DFT results

Pb2SSe in R-3m, (11-20) surface, 8.6 Å film | optB88-vdW (remark: doubtful: it includes the strain energy of another functional's geometry) | surface energy: 0.42 J/m²
t-Te, (0001)-oriented surface, slab thickness = 6.0 Å | PBE | surface energy: 0.19 J/m²
zinc-blende AlAs in F-43m | r²SCAN | volume: 22.9 Å³ per atom [experimental value: volume = 22.67 Å³/atom (diffraction)]
In2GaAsSb2 in Imm2, orthorhombic, (010)-oriented surface, slab thickness = 13.5 Å | HSE06 | electron affinity: 4.30 eV